Computed values

Compound & Space group & System & Functional & Remark & Result & experimental value \\
\hline
Bi2Sb2TeSe5 & - & two-dimensional structure & GGA-PBE & - & E_vac − E_CBM 4.98 eV & - \\
NaAg2In3S6 & C2/m & - & GGA-PBEsol & - & vL (polycrystal) 4.373 km s⁻¹; transverse acoustic velocity vT in polycrystalline form 2.200 km s⁻¹; Debye temperature from elastic constants 272.4 K & - \\
YInScAlO6 & R3 & Zn substitutional on Al, substitution level 1/4 & SevenNet-l3i5 (machine-learned potential) & - & substitution energy E_sub 4.94 eV & - \\
Ge2BiSbTe5 & Cm & (010) surface, 9.1 Å film & HSEsol & doubtful & calculated Eg^dir 0.497 eV & - \\
AgZr2 & I4/mmm & - & GGA-PBE & - & lattice constant a 3.263 Å; c lattice constant 12.11 Å; ρ_calc 7.477 g/cm^3; average distance from each atom to its closest neighbor 3.040 Å; shortest interatomic distance 3.040 Å & a = 3.246, c = 12.004 Å (MoSi2 type) \\
B2 ruthenium aluminide & - & - & PET-OMAD-S (machine-learned potential) & - & bulk modulus B 205 GPa & bulk modulus = 208 GPa (polycrystal, experimental column of Table 8) \\
B20 cobalt monosilicide & - & In substitutional on Si, substitution level 1/16 & GGA-PBEsol & - & lattice constant a 4.428 Å; average distance from the dopant site to its 13 nearest neighbors 2.623 Å; relative change in volume per atom 2.847 % & - \\
GaBAs2 & P-4m2 & - & MACE-MPA-0 (machine-learned potential) & doubtful: the cell and its end members may not have kept one structure & BAs–GaAs mixing energy (F-43m endmembers as reference) 192.9 meV atom⁻¹ & - \\